Simulation summary

rock-salt BaO in Fm-3m, at 1 GPa by PBEsol => volume 20.4 Å³/atom
AgGa3As2Se2 in P-4m2 by PET-OMAD-S (machine-learned potential) => volume 23.5 Å³/atom
NbP2 in C2/m by r2SCAN+SOC => volume 16.1 Å³/atom
TaV2Mo5 in I4/mmm by PET-OMat-S (machine-learned potential) => volume 15.5 Å³/atom
ScTi5W2Zn4 in I4/mmm by PBEsol => volume 15.7 Å³/atom
Ag2B2TeS2Se in C2, +1.2% biaxial strain in the (001) plane by PET-OMAD-S (machine-learned potential) => volume 18.1 Å³/atom
Heusler MnCo2Si in Fm-3m, -0.5% biaxial strain in the (001) plane by PBEsol => volume 10.7 Å³/atom; vs measured: unstrained MnCo2Si (Fm-3m): volume = 11.09 Å³/atom (diffraction)
MgIrPtZn in F-43m by SCAN => volume 13.8 Å³/atom
Sc2SiGeSe6 in R3 by HSE06+D3(BJ) => volume 23.2 Å³/atom
La8AgAuAl2 in I4/mmm by PBEsol => volume 28.1 Å³/atom
KLaSi2O6 in Fm-3m by MACE-MPA-0 (machine-learned potential) => volume 10.0 Å³/atom
MnAlSn in I4mm by HISS => volume 14.7 Å³/atom
In2Ga3N2As3 in Imm2 by PBEsol => volume 19.4 Å³/atom
Ca2HfZrAs4 in P2/m by MS-PBEl => volume 23.2 Å³/atom
BaAgP in P-6m2 by r2SCAN => volume 26.2 Å³/atom; vs measured: BaAgP (P63/mmc): volume = 25.76 Å³/atom (diffraction)
CrSi2 in Fddd by PET-OMat-S (machine-learned potential) => volume 11.9 Å³/atom; vs measured: CrSi2 (P6422): volume = 12.02 Å³/atom (diffraction)
Zr4C2AsSe in P-6m2 by BEEF-vdW => volume 16.6 Å³/atom
rock-salt ScS in Fm-3m by HSEsol => volume 17.0 Å³/atom; vs measured: volume = 17.23 Å³/atom (diffraction)
Sr3TiSn2O9 in P-3m1 by PBEsol => volume 12.8 Å³/atom
Tl2HgSiSe4 in I-42m, at 2 GPa by PBEsol => volume 24.7 Å³/atom
MgZrCd in P4/nmm by LDA => volume 20.4 Å³/atom
TaNb5Ru2 in I4/mmm by HISS => volume 16.7 Å³/atom
HfNb2Ru3 in P4/mmm by PET-OMat-S (machine-learned potential) => volume 16.4 Å³/atom
cinnabar (HgS) in P3221, +1.6% biaxial strain in the (11-20) plane by LDA => volume 22.4 Å³/atom; vs measured: unstrained HgS (P3221): volume = 23.55 Å³/atom (diffraction)